vacancy-ordered double perovskite rubidium hexabromopalladate / HSE06+D3(BJ) / mean atomic volume 29.7 Å^3/atom; vs observed: volume 27.94 Å³/atom (diffraction)
Cr3Co [Pm-3n] / optB88-vdW / net spin moment 0.34 μ_B/atom
Ti3Mo4 [I4/mmm], under biaxial strain of +0.8% in the (001) plane / r²SCAN / mean atomic volume 16.1 Å^3/atom
NiTa2Cl12 [P-1] / rVV10 (remark: doubtful) / reciprocal of the direction-averaged inverse hole effective mass 3.618 m₀